Simulation summary

| Crystal | Space group | measured | Theory | E_form [eV per atom] |
|---|---|---|---|---|
| B2Be2FKO6Sr | P6_3/m | - | r2SCAN meta-GGA | -2.96 |
| CaMn4O15Si5 | P-1 | - | r²SCAN+U | -2.85 |
| F6GeLi2 | P4_2/mnm | - | r2SCAN meta-GGA | -2.97 |
| cubic BaO3Sn | Pm-3m | - | r2SCAN meta-GGA | -2.46 |
| Cl6OSr4 | P6_3mc | - | r²SCAN+rVV10 | -3.00 |
| K2UO4 | I4/mmm | formation enthalpy -1921.3 kJ/mol (298 K) | r2SCAN meta-GGA | -2.85 |
| N5Sc4Zr | Immm | - | r2SCAN meta-GGA | -2.17 |
| Mg2O8Sn3 | P6_3mc | - | r2SCAN meta-GGA | -2.15 |
| SeTi3 | Cmcm | - | r2SCAN meta-GGA | -0.70 |
| hcp Co | P63/mmc | Co (β, fcc, Fm-3m): formation enthalpy 0.11 kcal/mol, or 0.00477 eV/atom (298 K, relative to hexagonal α-Co) | r2SCAN meta-GGA | 0.03 |
| BiFeMnO6Sr | R3 | - | r²SCAN+U | -2.04 |
| BiScTe3 | R3m | - | r²SCAN+rVV10 | -0.83 |
| Al4Ga2O10 | Pnnm | - | r2SCAN meta-GGA | -2.61 |
| TbPO4 | I41/amd | formation enthalpy -1969 kJ/mol (powder, 298.15 K, oxide-melt solution calorimetry) | r2SCAN meta-GGA | -3.31 |
| FeO3Rb3 | C2/m | - | r²SCAN+U | -1.59 |
| CrS14Si2Y6 | P1 | - | r2SCAN meta-GGA | -1.86 |